[DFT-PBE] Sr2ZrSnO6 (P4/mmm): V/N = 14.3 Å3/atom
[PBE+SOC] In (Im-3m): V/N = 27.7 Å3/atom [expt.: In (I4/mmm): volume = 26.02 Å³/atom (diffraction)]
[r²SCAN+rVV10] B2 RuAl (Pm-3m): V/N = 13.2 Å3/atom [expt.: volume = 13.39 Å³/atom (diffraction)]
[rigid-ion Morse (force field)] Mg3ZnO4 (Pm-3m), +0.8% biaxial strain in the (001) plane: V/N = 9.5 Å3/atom
[rev-vdW-DF2] Pb (Fm-3m): V/N = 33.6 Å3/atom [expt.: volume = 30.32 Å³/atom (diffraction)]
[DFT (LDA)] zirconium titanium vanadium nitride (ZrTiV2N4) (P2/m) (remark: doubtful): V/N = 9.4 Å3/atom
[EAM (force field)] intermetallic FeNi5 (P-3m1): V/N = 11.0 Å3/atom
[MACE-MPA-0 (machine-learned potential)] lead zirconium tin oxide (Pb2ZrSnO6) (Pmm2): V/N = 14.7 Å3/atom
[DFT-PBEsol] GeSi3O8 (Fmm2): V/N = 18.5 Å3/atom
[DFT-r2SCAN] SiGe7 (Amm2), +2% uniaxial strain along [010]: V/N = 22.8 Å3/atom
[DFT-r2SCAN] MgGeN2 (R3m): V/N = 11.9 Å3/atom
[DFT-r2SCAN] alpha-elemental iron, ε_[001] = -3.6%, uniaxial: V/N = 11.8 Å3/atom [expt.: unstrained Fe (Im-3m): volume = 11.73 Å³/atom (diffraction)]
[DFT-r2SCAN] SnSi2Ge3 (Cc), (001) plane strained biaxially by -1.5%: V/N = 22.9 Å3/atom
[DFT-PBEsol] HgCd2Te3 (P3m1): V/N = 34.4 Å3/atom
[DFT-PBE] indium(II) selenide (InSe) (I4/mcm): V/N = 29.0 Å3/atom
[DFT (LDA)] alpha-cobalt metal (P63/mmc): V/N = 10.0 Å3/atom [expt.: volume = 11.08 Å³/atom (diffraction)]